crystal  space group  case  measured  method  remark  result
zincblende CdSe  F-43m  (1 1 0)-oriented surface, 6.5 Å thick  bulk CdSe (sphalerite, F-43m): band gap 1.7 eV (300 K, direct)  GLLB-SC  -  calculated minimum vertical band gap 2.779 eV
InAlN₂  R3m  (11-20)-oriented surface, 8.3 Å thick  Al0.5In0.5N (alloy, wurtzite, P63mc): optical gap 2.56 eV (film, sputtered on sapphire, degenerate n-type 10^20-10^21 cm-3, Burstein-Moss shifted)  LAK  -  calculated band gap 1.29 eV
In₃GaSe₄  Pm  -  -  PBE+D3(BJ)  -  mean atomic volume 28.1 Å³ per atom
Ta₂Nb₂CN₃  P3m1  -  -  PBEsol  -  average DOS within approximately ±0.4 eV of the Fermi level 0.277 states/eV per atom; frequency of the highest optical mode at Γ in the computed cell 734.7 cm^-1
Na₄ZnCdS₄  I222  (0 0 1)-oriented surface, 21.8 Å thick  -  LDA  -  ionization potential 5.04 eV
Rh2P  Fm-3m  neutral P vacancy, 24-atom cell, Rh-rich  -  PET-MAD-S 1.6 (machine-learned potential)  -  energy of formation 2.71 eV
CsCl-type PdIn  -  (1 1 0)-oriented surface, 11.5 Å thick  -  PBEsol  -  work function Φ 4.60 eV
Th₄CdCu  I422  -  -  LDA  -  calculated band gap 0.00 eV
Cu2SnS3  Cc  (010) surface, 17.1 Å film  -  PBE+U  doubtful: it includes the strain energy of another functional's geometry  surface energy σ 0.42 J m-2
Ta₂O₅  Cmmm  (0 1 0)-oriented surface, 13.1 Å thick  -  optB88-vdW  doubtful: it includes the strain energy of another functional's geometry  surface energy σ 0.95 J m-2
ilmenite-type ZnTiO₃  -  (0001)-oriented surface, 13.8 Å thick  -  PBEsol  -  electron affinity (EA) 3.31 eV
In₂S₃  Cm  -  In2S3 (beta, tetragonal, I41/amd): band gap 2.0 eV (single crystal, optical absorption)  r²SCAN+SOC  -  calculated band gap 1.24 eV
SnSiO₄  I-4  (1 0 0)-oriented surface, 7.9 Å thick  -  PBEsol  -  ionization potential 8.42 eV
3R-WS2  R3m  sheet, 3 layers  WS2 (R3m): ionisation energy 5.74 eV (film, 1 layer)  HSE06@PBE  doubtful  ionization potential 5.21 eV
NaLiSrGeS₄  I-4  -  -  PET-OMAD-S (machine-learned potential)  -  GH 12.88 GPa; Hill Young's modulus EH 34.82 GPa; frequency of the highest optical mode at Γ in the computed cell 405.4 cm^-1; Poisson's ratio (Voigt–Reuss–Hill average) 0.351; longitudinal acoustic velocity (polycrystalline average) 4.293 km s⁻¹; polycrystalline shear wave velocity 2.055 km s⁻¹
Ba₂AlTaO₆  P4/mmm  neutral missing O atom (next to 1 Al and 1 Ta), 40-atom host supercell, chemical potentials taken from the elemental phases  -  r²SCAN  -  energy of formation 6.22 eV
MoWN₂  P-6m2  -  -  PBEsol  -  average DOS within approximately ±0.4 eV of the Fermi level 0.542 states/eV per atom
B1 AlN  -  (1 1 0)-oriented surface, 21.5 Å thick  AlN (wurtzite, P63mc): electron affinity 1.9 eV (298 K)  HSE06  -  electron affinity (EA) 2.95 eV
NbW3SSe7  P3m1  neutral Se vacancy (site 6 of 7), 36-atom cell  -  GFN1-xTB (tight binding)  -  average DOS within approximately ±0.4 eV of the Fermi level 0.307 states/eV per atom
Ti2SiGe  C2/m  -  -  LDA  -  average DOS within approximately ±0.4 eV of the Fermi level 0.612 states/eV per atom
SnGeO₄  P-42₁m  (1 0 0)-oriented surface, 6.9 Å thick  -  PBE  doubtful: it includes the strain energy of another functional's geometry  surface energy σ 0.88 J m-2
TaW₂CN₂  Amm2  -  -  MACE-MPA-0 (machine-learned potential)  -  bulk elastic modulus 394 GPa
Sr₂ZrSnO₆  P4/mmm  -  -  PBEsol  -  D_calc 5.806 g/cc; mean nearest-neighbor separation 2.212 Å; unit-cell edge length a 5.781 Å; cell length c 4.118 Å; mean bond length at the Sr site for 12-fold coordination 2.898 Å
pyrite-type PtP₂  -  -  volume 15.40 Å³/atom (diffraction)  PBEsol  -  mean atomic volume 15.4 Å³ per atom
NiAs-type NiS  -  (11-20)-oriented surface, 6.8 Å thick  -  PBEsol  -  mean nearest-neighbor separation 2.206 Å; geometric slab thickness excluding atomic radii 6.471 Å; minimum distance between any two atoms 2.206 Å
Ru2Al3  I4/mmm  (001) surface, 14.3 Å film  -  PBEsol  -  work function Φ 3.33 eV
InAlPAs  R3m  (11-20)-oriented surface, 6.1 Å thick  -  PBE+rVV10L  -  ionization potential 5.27 eV
BaSrTi₂O₆  Amm2  substitutional N on the O site (site 3 of 3), dopant: N, 16.7%  Ba0.5Sr0.5TiO3 (alloy, Pm-3m): optical gap 3.05 eV (film, spin-coated at 5500 rpm on Si, annealed at 850 C, Tauc plot from reflectance)  PBE0  -  calculated max. energy gap near EF 1.058 eV; net spin magnetic moment per cell 1 Bohr magnetons; maximum site-projected spin moment 0.583 Bohr magnetons
Al₄PAs₃  Pmm2  substitutional Cd on the Al site (next to 4 As), 1/16 substitution  -  PBEsol  -  substitution energy E_sub 1.58 eV
Ta  Im-3m  vanadium at a substitutional site, 1/32 substitution  -  PBE  -  average DOS within approximately ±0.4 eV of the Fermi level 1.307 states/eV per atom
LaLuO3  Pnma  -  -  MACE-MPA-0+D3(BJ) (machine-learned potential)  -  mean atomic volume 14.3 Å³ per atom
LiSc  P4/mmm  -  -  WC  -  enthalpy of formation 0.26 eV/atom